Computed values

Li5VSi2O8 (C2, monoclinic) / r2SCAN+U (remark: without scattering by spins) / r2SCAN+U phonon thermal conductivity in the a direction at 300 K from Boltzmann transport theory: 5.08 W/m-K / b-axis κL at 300 K from the phonon BTE with r2SCAN+U: 4.95 W/m-K / lattice thermal conductivity along the c axis at 300 K (BTE, r2SCAN+U): 5.78 W/m-K / largest eigenvalue of κ_lat (r2SCAN+U, phonon BTE, T = 300 K): 5.80 W/m-K / orientation-averaged κph at 300 K with all elements monoisotopic (Boltzmann transport, r2SCAN with a Hubbard U correction): 5.30 W/m-K
Sr2CuTeO6 (I4/m, tetragonal) / r2SCAN+U (remark: without scattering by spins) / r2SCAN+U phonon thermal conductivity in the a direction at 300 K from Boltzmann transport theory: 3.07 W/m-K / b-axis κL at 300 K from the phonon BTE with r2SCAN+U: 3.07 W/m-K / lattice thermal conductivity along the c axis at 300 K (BTE, r2SCAN+U): 2.41 W/m-K / largest eigenvalue of κ_lat (r2SCAN+U, phonon BTE, T = 300 K): 3.07 W/m-K / orientation-averaged κph at 300 K with all elements monoisotopic (Boltzmann transport, r2SCAN with a Hubbard U correction): 2.86 W/m-K
CdMnSnO4 (Imma, orthorhombic) / r2SCAN+U (remark: without scattering by electrons or spins) / r2SCAN+U phonon thermal conductivity in the a direction at 300 K from Boltzmann transport theory: 8.17 W/m-K / b-axis κL at 300 K from the phonon BTE with r2SCAN+U: 11.23 W/m-K / lattice thermal conductivity along the c axis at 300 K (BTE, r2SCAN+U): 8.50 W/m-K / largest eigenvalue of κ_lat (r2SCAN+U, phonon BTE, T = 300 K): 11.23 W/m-K / orientation-averaged κph at 300 K with all elements monoisotopic (Boltzmann transport, r2SCAN with a Hubbard U correction): 9.40 W/m-K
BaCu(AsO4)F (P212121, orthorhombic) / r2SCAN+U (remark: without scattering by spins) / r2SCAN+U phonon thermal conductivity in the a direction at 300 K from Boltzmann transport theory: 1.05 W/m-K / b-axis κL at 300 K from the phonon BTE with r2SCAN+U: 1.55 W/m-K / lattice thermal conductivity along the c axis at 300 K (BTE, r2SCAN+U): 1.62 W/m-K / largest eigenvalue of κ_lat (r2SCAN+U, phonon BTE, T = 300 K): 1.62 W/m-K / orientation-averaged κph at 300 K with all elements monoisotopic (Boltzmann transport, r2SCAN with a Hubbard U correction): 1.41 W/m-K
rocksalt MgO / r2SCAN+U+rVV10 / r2SCAN+U phonon thermal conductivity in the a direction at 300 K from Boltzmann transport theory: 62.62 W/m-K / b-axis κL at 300 K from the phonon BTE with r2SCAN+U: 62.62 W/m-K / lattice thermal conductivity along the c axis at 300 K (BTE, r2SCAN+U): 62.62 W/m-K / r2SCAN+U BTE 4ph share of heat-carrying phonon scattering at T = 300 K: 9.9 % / Λ50 (r2SCAN+U phonon BTE, 300 K): 44.7 nm / orientation-averaged κph at 300 K with all elements monoisotopic (Boltzmann transport, r2SCAN with a Hubbard U correction): 72.27 W/m-K [measured: thermal conductivity = 37.7 W/(m K) (298 K), thermal conductivity = 36 W/(m K) (cubic)]
AgCrO4 (P-1, triclinic) / r2SCAN+U (remark: without scattering by spins) / r2SCAN+U phonon thermal conductivity in the a direction at 300 K from Boltzmann transport theory: 2.10 W/m-K / b-axis κL at 300 K from the phonon BTE with r2SCAN+U: 2.01 W/m-K / lattice thermal conductivity along the c axis at 300 K (BTE, r2SCAN+U): 1.94 W/m-K / largest eigenvalue of κ_lat (r2SCAN+U, phonon BTE, T = 300 K): 3.69 W/m-K / orientation-averaged κph at 300 K with all elements monoisotopic (Boltzmann transport, r2SCAN with a Hubbard U correction): 2.44 W/m-K
Ca2MnTiO6 (P21/c, monoclinic) / r2SCAN+U (remark: without scattering by spins) / r2SCAN+U phonon thermal conductivity in the a direction at 300 K from Boltzmann transport theory: 6.91 W/m-K / b-axis κL at 300 K from the phonon BTE with r2SCAN+U: 6.77 W/m-K / lattice thermal conductivity along the c axis at 300 K (BTE, r2SCAN+U): 7.22 W/m-K / largest eigenvalue of κ_lat (r2SCAN+U, phonon BTE, T = 300 K): 7.52 W/m-K / orientation-averaged κph at 300 K with all elements monoisotopic (Boltzmann transport, r2SCAN with a Hubbard U correction): 7.09 W/m-K
Zn2NiTa2O8 (C2/c) / r2SCAN+U (remark: without scattering by spins) / r2SCAN+U phonon thermal conductivity in the a direction at 300 K from Boltzmann transport theory: 3.65 W/m-K / b-axis κL at 300 K from the phonon BTE with r2SCAN+U: 3.95 W/m-K / lattice thermal conductivity along the c axis at 300 K (BTE, r2SCAN+U): 6.01 W/m-K / largest eigenvalue of κ_lat (r2SCAN+U, phonon BTE, T = 300 K): 6.01 W/m-K / orientation-averaged κph at 300 K with all elements monoisotopic (Boltzmann transport, r2SCAN with a Hubbard U correction): 4.56 W/m-K
Fe(SeO3)F (P21/c, monoclinic) / r2SCAN+U (remark: without scattering by spins) / r2SCAN+U phonon thermal conductivity in the a direction at 300 K from Boltzmann transport theory: 4.31 W/m-K / b-axis κL at 300 K from the phonon BTE with r2SCAN+U: 3.90 W/m-K / lattice thermal conductivity along the c axis at 300 K (BTE, r2SCAN+U): 5.76 W/m-K / largest eigenvalue of κ_lat (r2SCAN+U, phonon BTE, T = 300 K): 5.77 W/m-K / orientation-averaged κph at 300 K with all elements monoisotopic (Boltzmann transport, r2SCAN with a Hubbard U correction): 4.66 W/m-K
K2Cu3Ge5O14 (P-1, triclinic) / r2SCAN+U (remark: without scattering by spins) / r2SCAN+U phonon thermal conductivity in the a direction at 300 K from Boltzmann transport theory: 1.92 W/m-K / b-axis κL at 300 K from the phonon BTE with r2SCAN+U: 2.08 W/m-K / lattice thermal conductivity along the c axis at 300 K (BTE, r2SCAN+U): 2.14 W/m-K / largest eigenvalue of κ_lat (r2SCAN+U, phonon BTE, T = 300 K): 3.16 W/m-K / orientation-averaged κph at 300 K with all elements monoisotopic (Boltzmann transport, r2SCAN with a Hubbard U correction): 2.30 W/m-K
delafossite CuFeO2 (R-3m) / r2SCAN+U (remark: without scattering by spins) / r2SCAN+U phonon thermal conductivity in the a direction at 300 K from Boltzmann transport theory: 17.15 W/m-K / b-axis κL at 300 K from the phonon BTE with r2SCAN+U: 17.15 W/m-K / lattice thermal conductivity along the c axis at 300 K (BTE, r2SCAN+U): 32.88 W/m-K / largest eigenvalue of κ_lat (r2SCAN+U, phonon BTE, T = 300 K): 32.88 W/m-K / orientation-averaged κph at 300 K with all elements monoisotopic (Boltzmann transport, r2SCAN with a Hubbard U correction): 22.75 W/m-K [measured: thermal conductivity = 6 W/(m K) (304 K)]
BaMn(AsO4)2 (C2/m) / r2SCAN+U (remark: without scattering by spins) / r2SCAN+U phonon thermal conductivity in the a direction at 300 K from Boltzmann transport theory: 2.14 W/m-K / b-axis κL at 300 K from the phonon BTE with r2SCAN+U: 3.47 W/m-K / lattice thermal conductivity along the c axis at 300 K (BTE, r2SCAN+U): 1.50 W/m-K / largest eigenvalue of κ_lat (r2SCAN+U, phonon BTE, T = 300 K): 3.47 W/m-K / orientation-averaged κph at 300 K with all elements monoisotopic (Boltzmann transport, r2SCAN with a Hubbard U correction): 2.36 W/m-K
Mn3WO6 (R-3, rhombohedral) / r2SCAN+U (remark: without scattering by spins) / r2SCAN+U phonon thermal conductivity in the a direction at 300 K from Boltzmann transport theory: 2.14 W/m-K / b-axis κL at 300 K from the phonon BTE with r2SCAN+U: 2.14 W/m-K / lattice thermal conductivity along the c axis at 300 K (BTE, r2SCAN+U): 1.85 W/m-K / largest eigenvalue of κ_lat (r2SCAN+U, phonon BTE, T = 300 K): 2.14 W/m-K / orientation-averaged κph at 300 K with all elements monoisotopic (Boltzmann transport, r2SCAN with a Hubbard U correction): 2.04 W/m-K
magnesiochromite (MgCr2O4) / r2SCAN+U (remark: without scattering by spins) / r2SCAN+U phonon thermal conductivity in the a direction at 300 K from Boltzmann transport theory: 58.84 W/m-K / b-axis κL at 300 K from the phonon BTE with r2SCAN+U: 58.84 W/m-K / lattice thermal conductivity along the c axis at 300 K (BTE, r2SCAN+U): 58.84 W/m-K / largest eigenvalue of κ_lat (r2SCAN+U, phonon BTE, T = 300 K): 58.84 W/m-K / orientation-averaged κph at 300 K with all elements monoisotopic (Boltzmann transport, r2SCAN with a Hubbard U correction): 59.97 W/m-K
Ba3SrMo4O16 (P1, triclinic) / r2SCAN+U / r2SCAN+U phonon thermal conductivity in the a direction at 300 K from Boltzmann transport theory: 2.16 W/m-K / b-axis κL at 300 K from the phonon BTE with r2SCAN+U: 1.86 W/m-K / lattice thermal conductivity along the c axis at 300 K (BTE, r2SCAN+U): 1.92 W/m-K / largest eigenvalue of κ_lat (r2SCAN+U, phonon BTE, T = 300 K): 2.17 W/m-K / Λ50 (r2SCAN+U phonon BTE, 300 K): 17.5 nm / orientation-averaged κph at 300 K with all elements monoisotopic (Boltzmann transport, r2SCAN with a Hubbard U correction): 1.98 W/m-K
Hf2MoO6 (P-1) / r2SCAN+U (remark: without scattering by spins) / r2SCAN+U phonon thermal conductivity in the a direction at 300 K from Boltzmann transport theory: 25.11 W/m-K / b-axis κL at 300 K from the phonon BTE with r2SCAN+U: 15.60 W/m-K / lattice thermal conductivity along the c axis at 300 K (BTE, r2SCAN+U): 18.21 W/m-K / largest eigenvalue of κ_lat (r2SCAN+U, phonon BTE, T = 300 K): 25.13 W/m-K / orientation-averaged κph at 300 K with all elements monoisotopic (Boltzmann transport, r2SCAN with a Hubbard U correction): 19.61 W/m-K